DFT results

Within r2SCAN, CeAuSn (F-43m, No. 216) is found to have a K0 of 76 GPa.

orthorhombic BaGeO3 was studied in HSE06, where its calculated minimum direct band gap equals 5.55 eV.

Within r2SCAN, M-YNbO4 is found to have an ε∞ (r2SCAN) of 4.47.

In experiments on Ba2ZnTeO6 (12-layer polytype, R-3m), the bulk modulus is 108 GPa (powder, synchrotron X-ray diffraction in a diamond anvil cell with neon). Ba2ZnTeO6 (Fm-3m, No. 225) was studied in r2SCAN, where its K0 equals 133 GPa.

Within r2SCAN, Co7Pt (P4/mmm, No. 123) is found to have a volume per atom of 12 A^3/atom.

Ti2Pb2C (P6_3/mmc, No. 194) was studied in r2SCAN, where its K0 equals 70 GPa.

CaMgAgAu (F-43m) was studied in r2SCAN, where its modulus of rigidity (G) equals 13 GPa and its modulus of elasticity equals 38 GPa.

Within HSE06, BeIn2S4 (I-42m, No. 121) is found to have a formation energy from the elements of -0.8 eV/atom.

Within RPBE against the same mixture, Ca2(OH)4·3H2O (C2, No. 5) (compare: mixture) is found to have an energy above the competing-phase mixture (RPBE) of 19 meV per atom.

When Bi2O3 (phase not stated) is measured, the band gap is 2.8 eV (n-type electrode). Bi2O3 (C2/c) was studied in HSE06, where its calculated band gap equals 2.9 eV.

YFe2Co3 (P6/mmm, No. 191) was studied in r2SCAN, where its volume per atom equals 14 A^3/atom.

Within PBE, trigonal K2SiH6 is found to have a mass density of 1.61 g cm⁻³, an E_hull (compound itself excluded from the hull) of -37 meV per atom and a cohesion energy of 2.37 eV/atom.

In experiments on ZnIn2S4 (phase not stated), the band gap is 2.3 eV. Within PBE, ZnIn2S4 (Imma, No. 74) is found to have a calculated band gap of 0.6 eV.

MnFe2SiN4 (Pmn2_1, No. 31) was studied in r2SCAN, where its maximum on-site magnetic moment equals 3.77 Bohr magnetons, its μ0M equals 0.00 T and its FM stabilisation energy against the most favourable competing order equals -526.4 meV per magnetic atom.

Measurements on HfO2 (monoclinic, P21/c) find a band gap of 5.8 eV. Within HSE06, cubic HfO2 is found to have a calculated band gap of 5.4 eV.

Within HSE06+D3, B3SeS4 (Pm, No. 6) is found to have a calculated minimum direct band gap of 2.29 eV, a mass density of 2.40 g cm⁻³ and an E_hull (compound itself excluded from the hull) of 29 meV per atom.

V2O3F (Pc, No. 7) was studied in r2SCAN+U, where its calculated band gap equals 0.1 eV.

Within r2SCAN+U, Rb2CdFeF6 (Immm, No. 71) is found to have a net magnetic moment μ of 0.0 Bohr magnetons per atom.

Within r2SCAN, Cu3PO4 (Pmn21) is found to have a mass density of 5.14 g cm⁻³, an E_hull (compound itself excluded from the hull) of 136 meV per atom and a cohesion energy of 4.52 eV/atom.

In experiments on BiSI (Pnma), the formation enthalpy is -121.7 kJ/mol, or -0.4204 eV/atom (powder, 298 K, EMF of concentration cells). Within r2SCAN+rVV10, demicheleite-(I) (BiSI) is found to have a formation energy from the elements of -0.5 eV/atom.

SmZnBi3 (Pm-3m, No. 221) was studied in r2SCAN+rVV10, where its mass density equals 9.19 g cm⁻³, its E_hull (compound itself excluded from the hull) equals 584 meV per atom and its DOS at the Fermi level equals 0.78 per eV per atom.

Within r2SCAN, Mg2InGaO5 (P6_3mc, No. 186) is found to have a mass density of 4.95 g cm⁻³, an E_hull (compound itself excluded from the hull) of 57 meV per atom and a cohesion energy of 4.92 eV/atom.

Within r2SCAN, harmonic, Li2BaSn (Fm-3m, No. 225) is found to have a min ω_opt(Γ) (r2SCAN, < 0 if imaginary) of 79 cm-1, a r2SCAN maximum zone-center phonon frequency without the nonanalytic correction of 248 cm-1, an ω_min at cell-doubling q-points (r2SCAN, negative if imaginary) of 25 cm-1, a largest-magnitude imaginary frequency in the r2SCAN phonon spectrum (shown as negative, 0 if none) of 0 cm-1, a highest r2SCAN phonon frequency of 270 cm-1 and a mean vibrational frequency from the r²SCAN functional of 158 cm-1.

Fe2O2F (C2/c, No. 15) was studied in r2SCAN+rVV10, where its calculated minimum direct band gap equals 0.80 eV.

Rb7Ni2F11 (I4/mmm) was studied in r2SCAN+U, where its net magnetic moment μ equals 0.0 Bohr magnetons per atom.

Within PBE, Ca5SbAs2 (I4/mcm, No. 140) is found to have a maximum on-site magnetic moment of 0.05 Bohr magnetons, a μ0M of 0.05 T and a FM stabilisation energy against the most favourable competing order of 18 meV per magnetic atom.

Within r2SCAN+U, Fe3VO6 (P-1, No. 2) is found to have a mass density of 4.69 g cm⁻³.

HfN2 (P6_3/mmc, No. 194) (start: r²SCAN) was studied in G0W0 from r2SCAN, where its minimum direct G0W0 band gap (r2SCAN starting point) equals 2.58 eV and its difference between the direct and fundamental band gaps (G0W0 from r2SCAN) equals 0.08 eV.

Within PBE, SrEu2Ti2O7 (I4/mmm) is found to have a volume per atom of 13 A^3/atom.

KNb3O4F2 (C2, No. 5) (spin polarisation off) was studied in r2SCAN, where its volume per atom equals 15 A^3/atom.

Within r2SCAN+U, CuCoP2O7 (P1, No. 1) is found to have a calculated band gap of 1.3 eV.

Within PBE, ThOs2 (P63/mmc) (no spin) is found to have a mass density of 17.66 g cm⁻³, a cohesion energy of 7.94 eV/atom and a DOS at the Fermi level of 0.99 per eV per atom.